DFT results

With BLYP, we obtain for Ti4Hf4CN7 [Amm2] (on the lattice of Ti4V4CN7) a theoretical VBM–CBM gap of 0.00 eV.
Calculations on Mg2GeSiN4 [Pc] with HSE06@PBE yield a theoretical VBM–CBM gap of 4.85 eV.
Calculations on α-FePO4 [P3121] with HSE03 (remark: not the ground state) yield a theoretical VBM–CBM gap of 3.75 eV.
Calculations on Zn2HfSnO6 [R3] ([11-20] axis strained uniaxially by -0.5%) with LDA yield a theoretical VBM–CBM gap of 2.66 eV.
Calculations on BaSrZr2O6 [Amm2] (-1.2% uniaxial strain along [001]) with HSE06 yield a theoretical VBM–CBM gap of 4.79 eV.
Calculations on hcp rhenium ([1-100] axis strained uniaxially by +1.6%) with PBEsol yield a theoretical VBM–CBM gap of 0.00 eV. Experimentally, unstrained Re (P63/mmc) has a band gap of 0 eV (a metal, no gap).
With HSE06@PBE, we obtain for RbAlO2 [Fd-3m] a theoretical VBM–CBM gap of 5.05 eV.
With PBEsol, we obtain for rock-salt caesium bromide ((001) biaxial strain, ε_∥ = -4.5%, ε_⊥ = 0) a theoretical VBM–CBM gap of 4.32 eV. As measured, unstrained CsBr (Pm-3m) has a band gap of 7.3 eV.
With r2SCAN0, we obtain for MgSnGe2O4 [I4mm] (at p = 1 GPa) a theoretical VBM–CBM gap of 2.50 eV.
With optB88-vdW, we obtain for MnIrB2P2 [P1] a theoretical VBM–CBM gap of 0.00 eV.
Calculations on Zr2HfSiO8 [Cmmm] with PBE0 yield a theoretical VBM–CBM gap of 4.85 eV.
Calculations on Sc2GaAlO6 [P-6m2] with GW (G0W0 from PBE) yield a theoretical VBM–CBM gap of 5.14 eV.